Computed values

formula  space group  system  method  result  measured
Pd15NiB8  Cm  -  DFT-r2SCAN  mean atomic volume 12.5 Å³ per atom  -
AcSb  Fm-3m  -  DFT-HSE06  mean atomic volume 39.0 Å³ per atom  -
Hf3GeN  Cmcm  interstitial Ag  DFT-r2SCAN  lattice volume expansion due to a single silver interstitial 29.8 Å^3; change in total magnetization of the cell upon insertion of one Ag atom 0.00 μB  -
Ta2HfC2  Immm  Fe interstitial  DFT-r2SCAN  binding energy of a single interstitial Fe atom -3.34 eV; lattice volume expansion due to a single iron interstitial 11.8 Å^3; change in total magnetization of the cell upon insertion of one Fe atom 2.09 μB  -
SnGeS3  P21/c  -  HSE06+D3  E_form -0.46 eV atom⁻¹  -
Sr3TeO4I2  Amm2  -  DFT-r2SCAN  shear modulus μ 21 GPa; elastic modulus 52 GPa  -
KGe3As3  Pnma  -  DFT-HSE06  theoretical smallest direct band-gap energy Eg,dir 1.60 eV; bandgap calculated with spin–orbit coupling (SOC) 1.53 eV  -
MoTaB  Cmcm  -  DFT-r2SCAN  total magnetic moment per atom 0.00 Bohr magnetons per atom  -
Ti2Sc2O7  I-4  -  r2SCAN+rVV10  E_form -3.57 eV atom⁻¹  -
InCdSbTe  R3m  -  r2SCAN+rVV10  D_calc 5.70 g/cm3; E_compound − E_competing phases 17 meV per atom; cohesive energy Ec 2.66 eV atom⁻¹  -
Nb4Ta2C5  C2/m  -  DFT-r2SCAN  theoretical bandgap energy 0.00 eV  -
Al2Fe3Si3  P-1  -  DFT-r2SCAN  theoretical bandgap energy 0.41 eV  band gap 0.18 eV (polycrystal, Arrhenius plot of resistivity)